BaCaIrH5 [P4/nmm]; HSE06; computed E_gap 1.00 eV
orthorhombic strontium dihydride; an optimally tuned hybrid with spin-orbit coupling; computed E_gap 5.27 eV
potassium magnesium hydride [R-3, No. 148]; HSE06; computed E_gap 4.36 eV
magnesium tin nitride [P41212, No. 92]; HSE06; computed E_gap 2.31 eV; vs expt.: MgSnN2 (alloy, Fm-3m): band gap = 2.3 eV
silver(I) hexafluoroantimonate [R-3, No. 148]; HSE06; computed E_gap 4.27 eV
triniobium octachloride [P3m1, No. 156]; HSE06; computed E_gap 1.15 eV; vs expt.: Nb3Cl8 (P-3m1): optical gap = 1.12 eV (100 nm, optical absorption peak)
PdGeF6 [R-3]; r²SCAN+rVV10; computed E_gap 2.54 eV
Li3Ag3Sb2S6 [P1, No. 1]; r²SCAN+rVV10; computed E_gap 1.71 eV